First-principles data

compound, symmetry, theory, result, lab value
Sn4CuNi, P4/mmm, r2SCAN, shortest Ni–Sn bond length 2.72 Å; shortest Cu–Sn bond length 2.76 Å, -
antiperovskite InLa3C, -, r2SCAN, shortest La–C bond length 2.63 Å; shortest La–In bond length 3.71 Å, -
PuTl4Se4, C2/m, r2SCAN+rVV10, effective density of states in the valence band at room temperature 1.4e+19 per cm³; splitting between the top valence band and the next same-spin band 0.16 eV; splitting between the highest spin-up and highest spin-down valence states 0.15 eV, -
Np2AcO8, Cm, r2SCAN+U, total spin mag. moment incl. SO coupling 0.92 μB per formula unit, -
La2C2Bi, C2/c, r2SCAN, V/N 25.0 Å^3/atom, -
AuCs2H5, I4mm, r2SCAN, formation energy from the elements -0.22 eV atom⁻¹, -
Ca4MgAg5, P4/mmm, r2SCAN, ratio of absorption cross-section to particle volume for a small sphere suspended in water at wavelengths of 400 to 700 nm 41 μm²/μm³; ratio of absorption cross-section to particle volume for a small sphere suspended in water at wavelengths of 700 to 1350 nm 5.0 μm²/μm³, -
T′-CuSm2O4, I4/mmm, r2SCAN+U, V_zz(Cu) -5.25 ×10²¹ V/m²; η_Q(Cu) 0.00; magnitude of C_Q(Cu) 27.9 MHz; highest Cu NQR frequency 14.0 MHz, -
MgAu2Ga2, P63/mmc, r2SCAN, spectral width of the indefinite-permittivity range 0.00 eV; mean interband ε″ (800–2500 nm) 28, -
Ga2AgY2, P4/mbm, r2SCAN, lightness in the CIE L*a*b* color space 74; a* coordinate in CIELAB color space 8; b* 6; CIELAB chroma 10, -
Ti9C4O2, P-3c1, r2SCAN, V_zz(O) -0.64 ×10²¹ V/m²; η_Q(O) 0.00; magnitude of C_Q(O) 0.398 MHz; highest O NQR frequency 0.119 MHz, -
marcasite-type CuSe2, -, r2SCAN, elastic shear modulus 27.1 GPa; Young's modulus (Y) 72.4 GPa; Poisson ratio 0.33; crystal density 6.26 g cm⁻³; bulk modulus under hydrostatic loading 71.9 GPa; universal anisotropy factor A_U 0.71, -
Pt3Pd12Ni, P4/mmm, r2SCAN, Fermi-level density of states 1.30 per eV per atom, -
Al3Pt2Y, C2/m, r2SCAN, avg. Bader vol. (Y) 15.6 Å3; avg. Bader vol. (Pt) 34.5 Å3; avg. Bader vol. (Al) 7.7 Å3, -
BiSrF7, P21/m, r2SCAN, B/G 1.95; longitudinal sound velocity v_L 3.90 km/s; transverse acoustic velocity 2.15 km/s; mean acoustic wave velocity 2.40 km/s; Debye temperature θ_D 298 K; minimum phonon thermal conductivity 0.80 W/mK, -
Lu3Ir, Pnma, r2SCAN, shortest Lu–Ir bond length 2.69 Å, -
Cu4ZrMg3, R-3m, r2SCAN, formation energy from the elements -0.08 eV atom⁻¹, -
orthorhombic PbCsBr3, Pnma, r2SCAN+rVV10, elastic shear modulus 7.1 GPa; Young's modulus (Y) 18.9 GPa; Poisson ratio 0.34; crystal density 4.92 g cm⁻³; bulk modulus under hydrostatic loading 18.1 GPa; universal anisotropy factor A_U 2.4, "Young's modulus = 15.8 GPa, density = 4.87 g/cm³ (orthorhombic, 300 K), bulk modulus = 15 GPa (orange 3D perovskite, single crystal, high-pressure single-crystal XRD)"
YKSiS4, P21, r2SCAN+SOC, spin splitting of the valence band 2 meV; spin splitting of the conduction band 1 meV, -
KMg3C4O12, R32, r2SCAN, avg. Bader vol. (K) 16.4 Å3; avg. Bader vol. (Mg) 4.8 Å3; avg. Bader vol. (C) 2.9 Å3; avg. Bader vol. (O) 14.3 Å3, -
Au2MgBa, Pnma, r2SCAN, electron occupation of the 5p subshell per barium atom 6.0; mean energy of the filled barium 5p states measured from the Fermi level -14.06 eV; electron occupation of the 5d subshell per gold atom 9.8; mean energy of the filled gold 5d states measured from the Fermi level -4.77 eV, -
C12H12N2O5, P-1, r2SCAN+rVV10, V/N 8.8 Å^3/atom, -
NbMnLaBaO6, P1, r2SCAN+U, electron occupation of the 3d subshell per manganese atom 5.2; occupied Mn 3d band centre relative to the VBM -2.39 eV; electron occupation of the 4d subshell per niobium atom 2.6; occupied Nb 4d band centre relative to the VBM -4.77 eV; electron occupation of the 2p subshell per oxygen atom 5.0; occupied O 2p band centre relative to the VBM -3.32 eV, -
Ta4GeC2As, P-6m2, r2SCAN, elastic shear modulus 135 GPa; Young's modulus (Y) 339 GPa; Poisson ratio 0.25; crystal density 13.1 g cm⁻³; bulk modulus under hydrostatic loading 230 GPa; universal anisotropy factor A_U 0.49, -